Calculated properties

With r2SCAN, we obtain for In4Pd6SnPb in C2/m ((100) biaxial strain, ε = +0.5%) a lattice constant a of 13.98 Å, a lattice constant b of 4.670 Å, a lattice constant c of 8.218 Å, a density of 10.80 g/cm³, a mean distance to the nearest neighbour of 2.793 Å and a shortest distance from Pd to its first shell of neighbours of 2.730 Å.
Calculations on Fr2NiF6 in Fm-3m with HSE06 yield a lattice constant a of 9.185 Å, a density of 5.304 g/cm³ and a mean distance to the nearest neighbour of 2.114 Å.
With r2SCAN+D3(BJ), we obtain for TaSn2SSe5 in P3m1 ((0001) biaxial strain, ε = -2.25%) a lattice constant a of 3.608 Å, a lattice constant c of 18.78 Å, a density of 6.632 g/cm³, a mean distance to the nearest neighbour of 2.620 Å, a shortest distance from Sn to its first shell of neighbours of 2.561 Å and a longest distance from Sn to its first shell of neighbours of 2.655 Å.
Calculations on TaMoAuAl5 in Pmm2 (+1% biaxial strain in the (100) plane) with r2SCAN yield a lattice constant a of 3.688 Å, a lattice constant b of 3.848 Å, a lattice constant c of 8.843 Å, a density of 8.057 g/cm³, a mean distance to the nearest neighbour of 2.670 Å and a shortest distance from Al to its first shell of neighbours of 2.665 Å.
Calculations on AgAuNiSn in P3m1 (5 GPa) with r2SCAN yield a lattice constant a of 3.066 Å, a lattice constant c of 8.233 Å, a density of 11.94 g/cm³, a mean distance to the nearest neighbour of 2.624 Å, a shortest distance from Sn to its first shell of neighbours of 2.509 Å and a longest distance from Sn to its first shell of neighbours of 2.509 Å.
Calculations on C12H4N4S3 in Pna21 (3 GPa) with r2SCAN+D3(BJ) yield a lattice constant a of 6.608 Å, a lattice constant b of 18.18 Å, a lattice constant c of 8.130 Å, a density of 2.042 g/cm³, a mean distance to the nearest neighbour of 1.300 Å and a shortest distance from S to its first shell of neighbours of 1.604 Å. As measured, C12H4N4S3 (Pna21) has a = 7.227, b = 18.902, c = 8.36 Å (173 K, diffraction, on the paper's own axes).
With PBEsol, we obtain for Pb4Sn3S6Se in Cm (at 1 GPa) a lattice constant a of 13.68 Å, a lattice constant b of 4.122 Å, a lattice constant c of 12.37 Å, a density of 6.972 g/cm³, a mean distance to the nearest neighbour of 2.874 Å and a shortest distance from Sn to its first shell of neighbours of 2.794 Å.
With r2SCAN, we obtain for TlSe-type InGaSe2 in I4/mcm (initially I4/mcm) a lattice constant a of 8.121 Å, a lattice constant c of 6.328 Å, a density of 5.451 g/cm³, a mean distance to the nearest neighbour of 2.615 Å and a shortest distance from Ga to another atom of 2.432 Å. Experiment gives InGaSe2 (I4/mcm) a = 8.051, c = 6.317 Å (X-ray diffraction).
With r2SCAN+D3(BJ), we obtain for ZrSPo in Pnma (+3% axial strain in the [100] direction) a lattice constant a of 6.826 Å, a lattice constant b of 3.840 Å, a lattice constant c of 13.24 Å, a density of 6.361 g/cm³, a mean distance to the nearest neighbour of 2.699 Å and a shortest distance from Zr to its first shell of neighbours of 2.540 Å.
With r2SCAN, we obtain for TaMoRu2Ni2Si6 in Cm (+3% axial strain in the [001] direction) a lattice constant a of 13.57 Å, a lattice constant b of 3.846 Å, a lattice constant c of 6.993 Å, a density of 7.085 g/cm³, a mean distance to the nearest neighbour of 2.415 Å and a shortest distance from Ru to its first shell of neighbours of 2.426 Å.
With r2SCAN, we obtain for TiWAl6 in C2/m a lattice constant a of 9.205 Å, a lattice constant b of 3.778 Å, a lattice constant c of 7.627 Å, a density of 5.409 g/cm³, a mean distance to the nearest neighbour of 2.681 Å and a β of the conventional cell of 114.3 °.
With HSE06, we obtain for BaPb2Te3 in P-3m1 ((0001) biaxial strain, ε = +1%) a lattice constant a of 4.776 Å, a lattice constant c of 11.48 Å, a density of 6.842 g/cm³, a mean distance to the nearest neighbour of 3.330 Å, a shortest distance from Pb to its first shell of neighbours of 3.301 Å and a longest distance from Pb to its first shell of neighbours of 3.303 Å.